With PBEsol, we obtain for Zn2Mg2S3Se (P1) (ordering with Cm symmetry, 50% of pairs unlike) a V/N of 22.2 A^3/atom.
With PBEsol, we obtain for InScN2 (P-6m2) an elastic stiffness c33 of 250.6 GPa and an elastic stiffness c44 of 97.57 GPa.
With HSE06@PBE, we obtain for TaAg2AsO6 (R-3) a calculated Eg of 3.07 eV.
With PBE, we obtain for PbRh6Ge (P-6m2) a heat of formation of -0.04 eV/atom.
With MACE-MPA-0 (machine-learned potential), we obtain for InB3P2Sb2 (Pm) a heat of formation of 0.15 eV/atom.
Calculations on MnS2 (manganese disulphide) (Fd-3m) (alternating spin-up and spin-down (001) planes) with PBEsol yield a crystal density of 3.957 g/cm^3 and an average distance from each atom to its closest neighbor of 2.299 Å. When MnS2 (Pa-3) is measured, the density is 3.463 g/cm³ (specific gravity relative to water).
With PBE, we obtain for Sn9Si3O16 (C222) a calculated direct band gap of 1.256 eV.
Calculations on PdIr2 (I4/mmm) ((001) plane strained biaxially by +1.6%) with PBEsol (remark: without LO-TO splitting) yield a highest phonon wavenumber at q = 0 (without LO–TO splitting) of 195 cm-1.
Calculations on rocksalt gallium monoarsenide (Fm-3m) with PET-MAD-S 1.6 (machine-learned potential) yield a V/N of 18.9 A^3/atom. When GaAs (F-43m) is measured, the volume is 22.59 Å³/atom (diffraction).
Calculations on HfSi3CGe3 (Pmm2) with PBEsol yield a heat of formation of 0.10 eV/atom.
Calculations on ReWTe4 (P-6m2) (at p = 4 GPa) with rev-vdW-DF2 yield a V/N of 23.5 A^3/atom.
Calculations on YAlO3 (yttrium monoaluminate) (R-3c) (ε_[0001] = -2.4%, uniaxial) with PBE yield a V/N of 10.2 A^3/atom. As measured, unstrained YAlO3 (P63/mmc) has a volume of 12.34 Å³/atom (diffraction).
Calculations on TiSiC2 (P3m1) ((0001) plane strained biaxially by -0.8%) with PBEsol yield a V/N of 11.4 A^3/atom.
Calculations on a sheet of Bi2Sb4Se6Te3 (+2.4% biaxial strain in its plane) with HSE06@PBE yield a calculated Eg of 1.04 eV.
Calculations on wurtzite indium monoantimonide (+2.4% [1-100] uniaxial strain, lateral dimensions fixed) with PBE yield an E_strained − E_unstrained of 3.944 meV atom⁻¹ and a longitudinal stress in uniaxial tension (+) or compression (−) of 1.459 GPa.
With LDA, we obtain for GaAlSb2 (P-4m2) a bulk elastic modulus of 56 GPa.
With GFN1-xTB (tight binding), we obtain for GaIn2N3 (Cm) a G_Hill of 34.75 GPa, an aggregate Young's modulus Y (VRH) of 91.57 GPa, a νH of 0.317, a Vickers hardness predicted by an empirical model of 5.248 GPa, a speed of sound (longitudinal, polycrystalline) of 4.644 km/s and a speed of sound (shear waves, polycrystal) of 2.402 km/s.
With r2SCAN, we obtain for MgGeNP (P3m1) a hole effective mass (harmonic mean over directions) of 0.355 m₀.
With PBEsol, we obtain for Ca3PBi (Pmm2) a calculated Eg of 0.00 eV.
With PBE+U, we obtain for MnLiKO3 (Cmcm) a heat of formation of -1.94 eV/atom.
With EAM (force field), we obtain for L12 CuAu3 (remark: without LO-TO splitting) a highest phonon wavenumber at q = 0 (without LO–TO splitting) of 155 cm-1.
With PBE0@PBE, we obtain for a sheet of GeSb2S4 (-0.5% biaxial strain in its plane) a calculated Eg of 1.22 eV.
With LDA, we obtain for CoPt2NiAl4 (Pm) a D(E) averaged from about 0.2 eV below to about 0.2 eV above EF of 0.420 states/eV per atom.
Calculations on VHfO4 (P-4m2) with PBE yield a V/N of 10.5 A^3/atom.
Calculations on MnPt2O4 (Fd-3m) with PBE+U yield a lattice constant a of 9.021 Å.
Calculations on ZnCoPb2S4 (P4/mmm) (at p = 2 GPa) with WC yield a net spin moment of 0.21 μ_B/atom.
Calculations on GeSi7 (Pm) (ε_[001] = +2.4%, uniaxial) with B3PW91 yield a calculated direct band gap of 1.639 eV.
With PBEsol, we obtain for Cu2FeSSe2 (P3m1) (+2% uniaxial strain along [11-20]) a net spin moment of 0.30 μ_B/atom.
With LDA, we obtain for MoSnSe4 (P2/m) a heat of formation of -0.31 eV/atom.
With PET-MAD-S 1.6 (machine-learned potential), we obtain for PbCdSi (P63/mmc) a heat of formation of 0.47 eV/atom.
Calculations on Mo2SSe2Te (P3m1) (applied [11-20]–[0001] shear of +6.75%) with GW (G0W0@PBE) (remark: doubtful) yield a calculated Eg of 0.84 eV.
With Stillinger-Weber (force field), we obtain for CdHgSeTe (Pmm2) a V/N of 30.8 A^3/atom.